| crystal | space group | system | theory | remark | result | measured |
|---|---|---|---|---|---|---|
| phi-AgIn2 | - | (1 0 1) slab, 6.6 Å film | PW91 | doubtful: it includes the strain energy of another functional's geometry | surface energy γ 0.54 J/m2 | - |
| ordered Ge0.5Si0.5O2 | #65 | (0 1 0) slab, 12.2 Å film | DFT-PBEsol | - | surface energy γ 1.10 J/m2 | - |
| B2NP | #160 | (11-20) slab, 8.7 Å film | DFT-r2SCAN | - | electron affinity (EA) 4.46 eV | - |
| MnCoGe2 | P6/mmm | - | RPBE | - | theoretical electronic band gap 0.00 eV | - |
| phenacite-type Ge3N4 | - | - | DFT-PBEsol | - | theoretical largest eigenvalue gap in the neighborhood of the Fermi level 2.133 eV; theoretical energy gap between occupied and unoccupied states 2.133 eV | - |
| AlBi2In3Sb2 | #42 | - | PBE+D3(BJ) | - | density ρ 7.769 g/cm3; mean distance to the closest neighbouring atom 2.926 Å; unit-cell parameter a 9.540 Å; unit-cell parameter b 9.572 Å; lattice constant c 9.671 Å; In–neighbour distance averaged over the 12 closest atoms 3.416 Å | - |
| GeS | - | atomically thin sheet | DFT (LDA) | - | VBM depth below vacuum 4.80 eV | - |
| Pd3Pt2 | #12 | (1 0 0) slab, 4.0 Å film | DFT-PBE | - | mean distance to the closest neighbouring atom 2.689 Å; separation of the film's two opposite outermost atomic planes 3.055 Å; minimum distance between any two atoms 2.671 Å | - |
| BaIn4Si3 | P4/mmm | As substituting for Si (8-fold site), 16.7% As | DFT-PBE | - | unit-cell parameter a 4.743 Å; lattice constant c 9.521 Å; average of the 8 shortest interatomic distances from the doping site 3.025 Å; per-atom volume change ΔV/V0 1.665 % | - |
| Cs4H4SeS3O16 | P1 | - | DFT-PBE | - | formation energy referenced to the P21/c phases of CsHSO4 and CsHSeO4 0.628 meV/atom | - |
| tetragonal BaFe2As2 | I4/mmm | - | CHGNet 0.3.0 (machine-learned potential) | - | average volume per atom 20.1 Å³/atom | volume = 20.43 Å³/atom (293 K, diffraction) |
| KSbSe2 | P2/c | (001) surface, 6.3 Å film | rev-vdW-DF2 | - | VBM depth below vacuum 5.00 eV | - |